Within DD-RSH-CAM, diamond cubic Si (space group Fd-3m) is found to have a calculated energy gap of 1.1 eV. In experiments on it, the band gap is 1.12 eV (cubic, 298 K).

Within r2SCAN, YNiAg (space group #63) is found to have a calculated energy gap of 0.0 eV.

Within HSE06, Sn5O6 (space group #14) is found to have a calculated energy gap of 2.1 eV.

Within HSE06+D3, YInS3 (space group #36) is found to have a calculated energy gap of 2.8 eV.

Within HSEsol, chalcopyrite copper indium telluride is found to have a calculated energy gap of 1.1 eV. In experiments on it, the band gap is 0.95 eV.

Within HSE06, Cs4Ti3S14 (space group #15) is found to have a calculated energy gap of 2.3 eV.

Within HSE06, Al3BN4 (space group Cm) is found to have a calculated energy gap of 5.3 eV.

Within r2SCAN, BaMg2O3 (space group #71) is found to have a calculated energy gap of 3.8 eV.